First-principles data

PBEsol predicts that MoNi<sub>4</sub> [R-3m, #166] has an average volume per atom of 11.6 Å³ per atom. In the lab, MoNi4 (I4/m) shows a volume of 11.66 Å³/atom (diffraction). PET-OMat-S+D3(BJ) (machine-learned potential) gives C<sub>6</sub>H<sub>6</sub>S<sub>6</sub> [P2<sub>1</sub>/c, #14] (+1.6% axial strain in the [010] direction) an average volume per atom of 13.0 Å³ per atom. Experimentally, unstrained C6H6S6 (P21/c) has a volume of 14.51 Å³/atom (293 K, diffraction).